First-principles data

HSE06 hybrid DFT predicts that CaO$_{5}$Ti$_{2}$ (space group Pnma, no. 62) has a mean atomic volume of 12.0 Å³ per atom.

r²SCAN+rVV10 predicts that Cu16Cd7AlSn7MoTe24Se8 (space group Cm) has a mean atomic volume of 28.0 Å³ per atom.

r²SCANh gives BiIO$_{5}$Te$_{2}$ (space group Amm2, no. 38) a mean atomic volume of 20.4 Å³ per atom.

r2SCAN meta-GGA predicts that CaO$_{9}$Si$_{4}$ (space group P$\bar{1}$, no. 2) has a mean atomic volume of 13.5 Å³ per atom.

r²SCAN+rVV10 predicts that Al$_{2}$Ge$_{5}$O$_{13}$ (space group P$\bar{1}$, no. 2) has a mean atomic volume of 9.1 Å³ per atom.

r2SCAN meta-GGA gives NaCa$_{13}$Cm(O$_{2}$)$_{15}$ (space group I4, no. 79) a mean atomic volume of 12.3 Å³ per atom.

HSE06+D3 gives Mo17ReS36 (space group P-6m2) a mean atomic volume of 16.6 Å³ per atom.

r2SCAN meta-GGA gives Al2Si2O7 (space group P21/c) a mean atomic volume of 10.4 Å³ per atom.

r2SCAN meta-GGA predicts that Be$_{4}$HfO$_{7}$Pb (space group F$\bar{4}$3m, no. 216) has a mean atomic volume of 9.4 Å³ per atom.

r2SCAN meta-GGA predicts that ordered TiFe$_{2}$Sn$_{0.5}$Si$_{0.5}$ (space group P4/mmm, no. 123) has a mean atomic volume of 12.3 Å³ per atom.

As measured, AuTa3 (Pm-3n) has a volume of 17.78 Å³/atom (diffraction). r2SCAN meta-GGA gives AuTa$_{3}$ (space group R$\bar{3}$m, no. 166) a mean atomic volume of 17.6 Å³ per atom.

In the lab, TeZn (P63mc) shows a volume of 27.59 Å³/atom (diffraction). r²SCAN+rVV10 gives wurtzite TeZn a mean atomic volume of 28.1 Å³ per atom.

r²SCAN+rVV10 gives CaCo$_{2}$Ge$_{2}$MgNa (space group P4/nmm, no. 129) a mean atomic volume of 20.1 Å³ per atom.

r²SCANh gives La$_{7}$O$_{24}$Rb$_{24}$Re (space group Pm, no. 6) a mean atomic volume of 24.9 Å³ per atom.

r2SCAN meta-GGA gives Mo$_{36}$N$_{19}$ (space group C2/m, no. 12) a mean atomic volume of 11.9 Å³ per atom.

r2SCAN meta-GGA predicts that Hf$_{2}$InN (space group P6$_{3}$/mmc, no. 194) has a mean atomic volume of 16.7 Å³ per atom.

r2SCAN meta-GGA predicts that GaRhTa$_{6}$ (space group Pm$\bar{3}$, no. 200) has a mean atomic volume of 17.1 Å³ per atom.

HSE06 hybrid DFT gives LiPb3SiSe4I3 (space group P63) a mean atomic volume of 31.8 Å³ per atom.

r2SCAN meta-GGA gives Co$_{3}$Mn$_{4}$ (space group R$\bar{3}$, no. 148) a mean atomic volume of 11.9 Å³ per atom.

r2SCAN meta-GGA predicts that Ag$_{2}$Te$_{4}$W (space group I$\bar{4}$2m, no. 121) has a mean atomic volume of 33.0 Å³ per atom.

Measurements on O3PbSi (P2/c) find a volume of 14.93 Å³/atom (diffraction). r²SCAN+rVV10 gives O$_{3}$PbSi (space group C2/c, no. 15) a mean atomic volume of 15.1 Å³ per atom.

r²SCAN+U predicts that Cu$_{2}$Mo$_{2}$O$_{7}$ (space group P$\bar{1}$, no. 2) has a mean atomic volume of 12.2 Å³ per atom.

r2SCAN meta-GGA predicts that Fe$_{11}$Ge$_{12}$Mn$_{9}$ (space group Amm2, no. 38) has a mean atomic volume of 13.4 Å³ per atom.

r2SCAN meta-GGA gives Al$_{5}$Mn$_{2}$ (space group Cmcm, no. 63) a mean atomic volume of 14.7 Å³ per atom.